Computed values

RuCo2Cu in Cm, +1.5% biaxial strain in the (100) plane by PBE => unit cell dimension a 8.530 Å, b 2.587 Å, unit-cell edge length c 4.535 Å, density 9.552 g/cm^3, mean distance to the closest neighbouring atom 2.521 Å
PtTe2 in P-3m1, #164 by optB88-vdW (remark: without LO-TO splitting) => highest-frequency Γ mode without LO–TO splitting 162 cm-1
C40 WSi2 by r2SCAN => elastic stiffness coefficient c44 155.8 GPa, Voigt-Reuss-Hill Poisson ratio ν_VRH 0.217, v_L (polycrystal) 6.789 km/s, polycrystalline transverse sound velocity 4.082 km/s, elastic-constant Debye temperature T_D 566.8 K [experiment: WSi2 (I4/mmm): Poisson's ratio = 0.15 (single crystal, ultrasonic pulse echo at room temperature), Debye temperature = 715 K]
K2NaCl3 in I4/mmm, #139, -3% biaxial strain in the (001) plane, other dimensions held by vdW-DF-cx => theoretical lowest direct bandgap 5.315 eV
Hf3ZrO8 in P-4m2, #115 by LDA => theoretical lowest direct bandgap 4.340 eV
YFeSi2O7 in C2, #5 by PBE+U => average volume per atom 12.0 Å³ per atom
CdZnO2 in P3m1, #156 by WC (remark: doubtful: it includes the strain energy of another functional's geometry) => energy per atom referenced to the P4/mmm structure -84.58 meV per atom
ZnO in P4/mmm, #123, +2.4% biaxial strain in the (001) plane by LDA => ΔE vs. the undeformed cell 24.76 meV per atom
BaMnF4 in Cmc21, #36, on the lattice of BaCuF4 by optB88-vdW => net magnetic moment μ 0.83 μB/atom
FeB in Cmcm by PBEsol => electronic DOS g(E_F) 0.794 states/eV per atom, average Fermi velocity 2.848 10⁵ m/s, degree of spin polarisation around E_F -42.05 %, max. atomic spin moment m_s 1.381 μ_B [experiment: FeB (Pnma): ordered moment = 1.1 μB (for Fe, 4 K, magnetisation)]
TaPO in P21/c, #14 by SCAN => density of states N(E) averaged over approximately E_F ± 0.4 eV 0.313 states/eV per atom
Si3GeO8 in Cmmm, #65 by WC (remark: doubtful: it includes the strain energy of another functional's geometry) => formation energy per atom -2.45 eV atom⁻¹